First-principles data

crystal & symmetry & case & method & remark & result & experimental value \\
\hline
Sc$_{3}$AlN$_{4}$ & C2/m & - & DFT-r2SCAN & - & lattice constant a 10.31 Å; lattice parameter b 3.113 Å; c 5.414 Å & - \\
SiCO$_{4}$ & C222$_{1}$ & - & DFT-PBEsol & - & lattice constant a 6.263 Å; lattice parameter b 6.266 Å; c 6.237 Å & - \\
ZnPS$_{3}$ & C2/m & - & r2SCAN+D3(BJ) & - & lattice constant a 5.932 Å; lattice parameter b 10.27 Å; c 6.716 Å; calculated density 3.268 g/cm3; average distance from each atom to its closest neighbor 2.126 Å; conventional unit-cell parameter β 107.0 deg & a = 5.98, b = 10.347, c = 6.806 Å (295 K, powder XRD, on the paper's own axes), density = 3.18 g/cm³ (monoclinic) \\
M'-type YTaO$_{4}$ & - & substitutional hafnium on the tantalum site (Hf$_{Ta}$), on 1 of 4 sublattice sites & DFT-PBEsol & - & lattice constant a 5.130 Å; lattice parameter b 5.399 Å; c 5.286 Å; mean distance between the dopant and its 6 nearest neighbours 2.094 Å; change in average atomic volume 0.205 % & - \\
SnSi$_{2}$Ge$_{3}$ & P3m1 & substitutional indium on the silicon site (In$_{Si}$) (site 2 of 2), on 1 of 8 sublattice sites & DFT-PBE & - & lattice constant a 4.117 Å; c 10.21 Å; mean distance between the dopant and its 4 nearest neighbours 2.609 Å; change in average atomic volume 2.064 % & - \\
TaVC & P3m1 & - & DFT-PBEsol & - & lattice constant a 3.001 Å; c 4.703 Å; calculated density 11.04 g/cm3; average distance from each atom to its closest neighbor 2.082 Å; shortest interatomic distance d$_{min}$ 2.042 Å & - \\
orthorhombic Ca2Si & Pnma & - & DFT-r2SCAN & - & lattice constant a 7.618 Å; lattice parameter b 4.818 Å; c 9.005 Å & a = 7.691, b = 4.817, c = 9.048 Å (powder, diffraction, on the paper's own axes) \\
Zr2Ti3N5 & I4/mmm & - & DFT-r2SCAN & - & lattice constant a 3.121 Å; c 21.93 Å & - \\
WMoTe4 & C2/m & - & rev-vdW-DF2 & - & lattice constant a 28.82 Å; lattice parameter b 3.536 Å; c 6.125 Å; calculated density 8.606 g/cm3; average distance from each atom to its closest neighbor 2.733 Å; conventional unit-cell parameter β 102.3 deg & - \\
Sc$_{2}$InAl$_{2}$N$_{5}$ & C2/m & - & DFT-PBE & - & lattice constant a 10.40 Å; lattice parameter b 3.098 Å; c 7.576 Å; calculated density 5.125 g/cm3; average distance from each atom to its closest neighbor 2.135 Å; conventional unit-cell parameter β 119.2 deg & - \\
δ-Ni2Al3 & P-3m1 & - & DFT-PBE & - & lattice constant a 4.036 Å; c 4.919 Å; calculated density 4.746 g/cm3; average distance from each atom to its closest neighbor 2.446 Å; shortest interatomic distance d$_{min}$ 2.440 Å & a = 4.04 Å (δ, hP5), density = 4.76 g/cm³ (hexagonal) \\
GaAlSb$_{2}$ & Cm & - & DFT-PBEsol & - & lattice constant a 6.176 Å; lattice parameter b 5.510 Å; c 6.178 Å; calculated density 6.197 g/cm3; average distance from each atom to its closest neighbor 2.807 Å; conventional unit-cell parameter β 119.9 deg & - \\
InGaAl2O6 & R3 & Sn substituting for In, 1 in 4 & DFT-PBEsol & - & lattice constant a 5.024 Å; c 13.59 Å; mean distance between the dopant and its 6 nearest neighbours 2.208 Å; change in average atomic volume 0.828 % & - \\
CdZn$_{3}$S$_{4}$ & P3m1 & - & DFT-PBE & - & lattice constant a 3.919 Å; c 12.94 Å & - \\
MgCd & P3m1 & substitutional lithium on the magnesium site (Li$_{Mg}$) (site 2 of 3), 16.7% Li substitution & DFT-PBE & - & lattice constant a 3.242 Å; c 14.54 Å; mean distance between the dopant and its 12 nearest neighbours 3.110 Å; change in average atomic volume -1.440 % & - \\
Mn$_{2}$AgAl & P4/mmm & substitutional copper on the manganese site (Cu$_{Mn}$), 6.25% Cu substitution & DFT (LDA) & not the ground state & lattice constant a 2.692 Å; c 7.289 Å; mean distance between the dopant and its 12 nearest neighbours 2.667 Å; change in average atomic volume -0.082 % & - \\
TlNaF$_{2}$ & R$\bar{3}$m & - & DFT-PBEsol & - & lattice constant a 3.492 Å; c 18.46 Å & - \\
In$_{4}$PAs$_{3}$ & Pmm2 & - & DFT-PBE & - & lattice constant a 4.336 Å; lattice parameter b 8.685 Å; c 6.124 Å; calculated density 5.149 g/cm3; average distance from each atom to its closest neighbor 2.634 Å; In–neighbour distance averaged over the 4 closest atoms 2.656 Å & - \\
CuPt-ordered GaAlAs$_{2}$ & - & substitutional sulfur on the arsenic site (S$_{As}$) (next to 3 Al and 1 Ga), on 1 of 14 sublattice sites & DFT-PBE & - & lattice constant a 4.059 Å; c 20.02 Å; mean distance between the dopant and its 4 nearest neighbours 2.501 Å; change in average atomic volume 0.106 % & - \\
RuAl$_{2}$ & I4/mmm & - & DFT-PBE & - & lattice constant a 3.154 Å; c 8.475 Å; calculated density 6.106 g/cm3; average distance from each atom to its closest neighbor 2.609 Å; shortest interatomic distance d$_{min}$ 2.609 Å & RuAl2 (Fddd): density = 6.206 g/cm³ (X-ray) \\
EuCo$_{9}$Si$_{2}$ & I4$_{1}$/amd & - & DFT-PBEsol & - & lattice constant a 9.553 Å; c 6.213 Å & - \\
2H-CuAlO$_{2}$ & P6$_{3}$/mmc & - & DFT-PBEsol & - & lattice constant a 2.857 Å; c 11.34 Å; calculated density 5.075 g/cm3; average distance from each atom to its closest neighbor 1.878 Å; shortest interatomic distance d$_{min}$ 1.866 Å & a = 2.863, c = 11.314 Å; CuAlO2 (rhombohedral, R-3m): density = 5.104 g/cm³ (X-ray) \\
Ti$_{2}$GeSi$_{3}$ & C222$_{1}$ & - & DFT-PBEsol & - & lattice constant a 8.276 Å; lattice parameter b 8.562 Å; c 4.816 Å; calculated density 4.917 g/cm3; average distance from each atom to its closest neighbor 2.529 Å; shortest interatomic distance d$_{min}$ 2.507 Å & - \\
Li$_{4}$SrSe$_{2}$I$_{2}$ & P4/mmm & - & DFT-PBEsol & - & lattice constant a 4.700 Å; c 11.27 Å & - \\
Mg$_{6}$AgIn & P4/mmm & substitutional lithium on the magnesium site (Li$_{Mg}$) (next to 4 In and 8 Mg), on 1 of 24 sublattice sites & DFT-PBE & - & lattice constant a 4.407 Å; c 8.828 Å; mean distance between the dopant and its 12 nearest neighbours 3.143 Å; change in average atomic volume -0.603 % & - \\
ScSbSe$_{2}$Te & R3m & - & PBE+D3(BJ) & - & lattice constant a 3.979 Å; c 28.60 Å; calculated density 5.745 g/cm3; average distance from each atom to its closest neighbor 2.793 Å; average layer spacing d$_{avg}$ 9.533 Å & - \\
GeSiO4 & P21/c & - & DFT-PBEsol & - & lattice constant a 5.119 Å; lattice parameter b 4.318 Å; c 5.118 Å; conventional unit-cell parameter β 113.9 deg & - \\
fluorite-type ScH$_{2}$ & Fm$\bar{3}$m & - & DFT-r2SCAN & - & lattice constant a 4.772 Å & a = 4.783 Å (298 K, X-ray powder diffraction) \\
In$_{2}$Ga$_{2}$Se$_{3}$Te & R3m & - & r2SCAN+D3(BJ) & - & lattice constant a 3.961 Å; c 50.07 Å & - \\
romarchite (SnO) & - & - & PBE+D3(BJ) & - & lattice constant a 3.837 Å; c 4.757 Å; calculated density 6.388 g/cm3; average distance from each atom to its closest neighbor 2.242 Å; average layer spacing d$_{avg}$ 4.757 Å & a = 3.81, c = 4.82 Å (B10 type), density = 6.45 g/cm³ (given as specific gravity) \\
Nb$_{6}$HgSn & Pm$\bar{3}$ & - & DFT-PBE & - & lattice constant a 5.307 Å; calculated density 9.741 g/cm3; average distance from each atom to its closest neighbor 2.720 Å; Nb–neighbour distance averaged over the 14 closest atoms 3.084 Å & - \\
ZrTiO$_{4}$ & C2 & - & DFT-PBEsol & doubtful & lattice constant a 5.523 Å; lattice parameter b 5.533 Å & - \\